First-principles data

DFT (PBEsol) gives Sn₂PbSi [P6̄m2] a density of states within about 0.2 eV of the Fermi level of 0.221 states/eV per atom.
HSE06 hybrid DFT predicts that AgCu₈ [I4/mmm] has a formation energy of 0.0 eV per atom.
PET-MAD-S 1.6 (machine-learned potential) predicts that CsScTe₂ [R3̄m] has a formation energy of -1.5 eV per atom.
vdW-DF gives HfNb2TiC4 [P2/m] a density of states within about 0.2 eV of the Fermi level of 0.341 states/eV per atom.
r2SCAN meta-GGA gives TaTi3C4 [Pm-3m] a lattice constant a of 4.366 Å, a density of 7.436 g/cm³ and a mean distance to the nearest neighbour of 2.183 Å.
DFT (PBEsol) predicts that Pt₉Al₂Sn [P3̄m1] (remark: without LO-TO splitting) has a highest zone-center phonon of 245 cm⁻¹.
DFT (PBEsol) gives CaAlGaTe₄ [Ama2] (remark: doubtful) a mean electronic relative permittivity of 9.855 and a long-wavelength refractive index (mean over directions) of 3.139.
PET-OMAD-S (machine-learned potential) gives PbZn₃Se₂Te₂ [Cm] a formation energy of -0.4 eV per atom.
r²SCANh+SOC gives NbAs₂ [C2/m] ((001)-plane biaxial strain: +1.5%) (remark: doubtful) a computed smallest direct gap of 0.368 eV.
r²SCAN+SOC gives FeRhCoSi [F4̄3m] (-2% [001] uniaxial strain) a density of states within about 0.2 eV of the Fermi level of 0.656 states/eV per atom, a largest spin moment on one atom of 3.207 μB and a largest orbital moment on one atom, in size of 0.061 μB.
r²SCAN+SOC gives Cs₃Au₂I [Immm] (-1% [001] uniaxial strain) a volume of 52 Å³ per atom.
sX-LDA gives HgGaS₂ [I4/mcm] (with the lattice vectors of InGaS₂) a computed band gap of 0.0 eV.
r2SCAN meta-GGA gives In2AlPAs2 [Cm] a hole mass (harmonic mean over directions) of 0.179 m_e.
DFT (PBEsol) gives In₇N₃As₃Sb [Imm2] a volume of 23 Å³ per atom.
DFT-LDA predicts that SrIn₂I₄ [C2/m] (P = 1 GPa) has a volume of 36 Å³ per atom.
MS0 predicts that Ba₃OTe₂ [P3̄m1] has a volume of 35 Å³ per atom.
HSE06 hybrid DFT predicts that LaYO₃ [Imma] has a computed band gap of 5.3 eV.
DFT (PBEsol) predicts that Ba₂Ge [Fm3̄m] has a volume of 40 Å³ per atom. As measured, Ba2Ge (Pnma) has a volume of 38.42 Å³/atom (diffraction).
TASK gives ZnIn₂O₄ [R3m] a computed band gap of 1.9 eV.
SCAN gives Hf₂MoN₃ [Immm] a computed band gap of 0.0 eV.
r2SCAN meta-GGA gives CdHgZn2Te4 [P-42m] (remark: without LO-TO splitting) a highest zone-center phonon of 167 cm⁻¹.
r²SCAN+D3(BJ)-ATM predicts that ordered AlAs₀.₆₂₅Sb₀.₃₇₅ [R3m] has a hole mass (harmonic mean over directions) of 0.304 m_e.
DFT (PBEsol) gives ordered Sc₀.₅In₀.₅N [P2/m] a transverse speed of sound in a polycrystal of 4.158 km/s and an elastic Debye temperature of 602.5 K.
MACE-MPA-0 (machine-learned potential) predicts that ordered Zn₀.₇₅Hg₀.₂₅S₀.₇₅Se₀.₂₅ [Amm2] has a volume of 23 Å³ per atom.